Computed values

Formula & Space group & Case & Theory & Remark & Result & measured \\
\hline
ordered Mg$_{0.2}$Hg$_{0.4}$Zn$_{0.4}$S & I-4m2 & - & HSE & - & calculated min. direct gap 1.694 eV & - \\
ZrNb2WP4 & Pmm2 & - & GGA-PBEsol & - & V/N 15.8 Å³ per atom & - \\
Nb$_{2}$Ru$_{2}$CN & Pm & - & r²SCAN & - & mean density of states in a window of roughly ±0.2 eV centred on E$_{F}$ 0.544 states/eV per atom; unscreened plasma energy averaged over polarisation directions 2.966 eV; orientation-averaged ρλ product 16.60 10⁻¹⁶ Ω m² & - \\
zinc-blende ZnS & F-43m & -2% biaxial strain in the (110) plane & r²SCAN & - & theoretical density 4.244 g/cm^3; avg. NN distance r$_{NN}$ 2.308 Å; d$_{min}$(S–first shell) 2.308 Å; distance from sulfur to the furthest atom in its first coordination sphere 2.321 Å; strain component in the direction normal to (110) 1.576 % & unstrained ZnS (cubic, F-43m): density 4.079 g/cm³ (single crystal, 302 K) \\
Mg$_{2}$ZnSTe$_{2}$ & Imm2 & - & GGA-PBEsol & - & effective mass of electrons 0.18 m₀ & - \\
Sr2ZnO2Cl2 & C2/m & - & DD-r2SCANH & - & calculated band gap 7.02 eV & Sr2ZnO2Cl2 (I4/mmm): band gap 3.66 eV (powder, 295 K, diffuse reflectance) \\
ordered Nb$_{2}$CSe$_{0.5}$S$_{0.5}$Te & Cm & +1% biaxial strain in the (100) plane & vdW-DF-C09 & doubtful & mean density of states in a window of roughly ±0.2 eV centred on E$_{F}$ 0.188 states/eV per atom & - \\
NbRh2Al & Fm-3m & - & PET-MAD-S 1.6 (machine-learned potential) & - & V/N 15.0 Å³ per atom & - \\
ordered RbNaSe$_{0.5}$Te$_{0.5}$ & P4mm & - & GGA-PBEsol & - & C$_{33}$ 29.34 GPa; C$_{44}$ 9.05 GPa; ν$_{VRH}$ 0.274; polycrystalline longitudinal sound velocity 3.032 km s⁻¹; transverse acoustic velocity v$_{T}$ in polycrystalline form 1.692 km s⁻¹; θ$_{D}$^el 174.2 K & - \\
Ba$_{2}$AuO$_{2}$Br & R-3m & - & r²SCAN & without LO-TO splitting & highest optical phonon frequency at Γ 586 1/cm & - \\
HfNbF6 & Fm-3m & - & GGA-PBEsol & doubtful: a missing or small moment may come from starting with too little spin, or none & formation energy per atom -2.91 eV/atom & - \\
TaNbMoP3 & R3 & - & HSE & - & formation energy per atom -0.99 eV/atom & - \\
Al5AsSb4 & I-4m2 & - & GGA-PBEsol & doubtful & static dielectric constant ε$_{0}$ 13.4 & - \\
SrLaCo2N2 & P-4m2 & on the lattice of SrLaRh2N2 & HSE & - & lowest ω$_{opt}$(Γ) (< 0 if imaginary) 96.04 1/cm & - \\
Nb$_{3}$Cu$_{2}$AuZn$_{6}$ & Cmmm & - & BEEF-vdW & - & mean density of states in a window of roughly ±0.4 eV centred on E$_{F}$ 0.419 states/eV per atom; E$_{mix}$ (ref. NbCuZn$_{2}$ and NbAuZn$_{2}$, both P4/mmm) -1.504 meV atom⁻¹ & - \\
Sn$_{2}$PtSe$_{6}$ & P-31m & +1.5% biaxial strain in the (0001) plane, other dimensions held & rVV10 & without LO-TO splitting & highest optical phonon frequency at Γ 206 1/cm & - \\
Ge$_{5}$C$_{3}$ & I-42m & - & PBE0 & - & calculated min. direct gap 1.605 eV & - \\
YZrZn$_{4}$ & F-43m & - & GGA-PBEsol & - & lowest ω$_{opt}$(Γ) (< 0 if imaginary) 108.7 1/cm & - \\
La2SH4 & R-3m & on the lattice of Ac2SH4 & DSH & - & calculated min. direct gap 3.339 eV & - \\
TaCo$_{2}$Al & P4/mmm & - & HSE & - & V/N 12.4 Å³ per atom & - \\
Cu$_{3}$O & P-31m & - & HSEsol & - & V/N 10.6 Å³ per atom & - \\
HfTi2Sn & Pmmm & - & r²SCAN & - & V/N 19.3 Å³ per atom & - \\
TiNiGe & Pnma & -1% uniaxial strain along [010] & GGA-PBEsol & - & calculated band gap 0.00 eV & - \\
SrLa$_{2}$Te$_{2}$F$_{4}$ & I4/mmm & - & optPBE-vdW & - & formation energy per atom -3.28 eV/atom & - \\